- K3GaTe3 (P2_1/c, #14): r²SCAN+rVV10 elastic constant C11 27.9 GPa, elastic constant C12 6.3 GPa, elastic constant C13 15.7 GPa, elastic constant C22 19.2 GPa, elastic constant C23 10.7 GPa, elastic constant C33 30.7 GPa
- Ti3C2Bi (P6_3/mmc, #194): DFT (r2SCAN) Ti 3d electron count per atom (filled states) 2.8, centre of gravity of the occupied Ti 3d states with respect to the Fermi energy -2.90 eV, C 2p electron count per atom (filled states) 3.4, centre of gravity of the occupied C 2p states with respect to the Fermi energy -3.59 eV, Bi 6s electron count per atom (filled states) 1.8, centre of gravity of the occupied Bi 6s states with respect to the Fermi energy -11.95 eV
- Y2Ni3CuAl4 (P-4m2, #115): DFT (r2SCAN) density of states at the Fermi level 0.69 per eV per atom
- YbBeH4 (C2/c): DFT (r2SCAN) average Bader volume of Yb 15.4 Å³, average Bader volume of Be 2.0 Å³, average Bader volume of H 8.9 Å³
- ScGe (Cmcm, #63): DFT (r2SCAN) ρ × λ (worst axis) 50.1 ×10⁻¹⁶ Ω m²
- Ca3SiO4Cl2 (P2_1/c, #14): DFT (r2SCAN) volume per atom 16.4 Å³/atom; vs experiment: volume 17.48 Å³/atom (diffraction)
- LaNiPtAl (R3m): DFT (r2SCAN) volume-normalized absorption cross section of a small nanosphere in water (400–700 nm) 20 μm²/μm³, volume-normalized absorption cross section of a small nanosphere in water (700–1350 nm) 5.7 μm²/μm³
- HfWGa (Pmmn, #59): DFT (r2SCAN) density of states at the Fermi level 0.38 per eV per atom
- YPdGe2 (Cmcm, #63): DFT (r2SCAN) density of states at the Fermi level 0.30 per eV per atom
- SrZn2SnGe (I4mm, #107): DFT (r2SCAN) mean interband ε″ (800–2500 nm) 17
- Ba2Sc2O5 (Pbam, #55): r²SCAN shifted to the HSE06 gap E_onset (direct absorption, α = 1/μm) 4.77 eV, calculated onset energy in excess of the band gap E_g 0.60 eV, E_onset (direct absorption, α = 10/μm) 5.53 eV, direct-transition absorption coefficient α(589 nm) 0.00 per μm, ideal solar conversion efficiency of a 0.5 micron thick PV cell without phonon-assisted absorption 0.0 %
- AcMn2SnO6 (P1, #1): hybrid DFT (HSE06) calculated direct gap E_g^dir 2.71 eV, calculated E_g^SOC 2.60 eV
- BaRh2Ge2 (P2_1/c, #14): DFT (r2SCAN) average Bader volume of Ba 26.7 Å³, average Bader volume of Rh 21.7 Å³, average Bader volume of Ge 19.5 Å³
- PdAg5Au6 (C2/m, #12): DFT (r2SCAN) L* value 86, a* value 1, CIELAB yellow-blue coordinate b* 18, C*_ab 18
- K3Pr2AcO6 (C2/m, #12): DFT (r2SCAN) m_e* at 16° from the ab-plane normal 0.67 m0, electron effective mass m_e* along the b direction 0.76 m0, effective electron mass at 16° to the a direction 0.81 m0
- C16H11Cl2NO4 (P-1, #2): r²SCAN+rVV10 formation energy from the elements -0.21 eV/atom
- Mg2ZnTe3 (Cc, #9): r²SCAN+SOC electronic band gap at the r2SCAN+SOC level 2.40 eV
- K2S2 (P6_3/mmc, #194): r²SCAN+rVV10 distance between nearest sulfur atoms 2.15 Å, distance between the nearest potassium and sulfur atoms 3.10 Å
- FeInAlF6 (C2, #5): hybrid DFT (HSE06) size of the largest magnetic moment inside any iron atomic sphere 3.51 μB
- NiPd2Zn9 (P-1, #2): DFT (r2SCAN) Pd quadrupolar coupling constant C_Q (absolute value) 61.8 MHz, highest NQR transition frequency for Pd 17.6 MHz
- La4As2TeS (Imma, #74): r²SCAN+rVV10 S 3p partial density of states at the Fermi level per eV per S atom 0.051
- Cu3Zn2Al (Cmmm, #65): DFT (r2SCAN) optical reflectivity R at 450 nm 59 %, optical reflectivity R at 550 nm 51 %, optical reflectivity R at 633 nm 43 %, optical reflectivity R at 650 nm 41 %
- TaOBr2Cl (C2/m, #12): r²SCAN+rVV10 calculated direct gap E_g^dir 2.74 eV, calculated E_g^SOC 2.61 eV
- D019 Fe3Ge (P6_3/mmc, #194): DFT (r2SCAN) average Bader charge of Fe 0.16 e, average Bader charge of Ge -0.47 e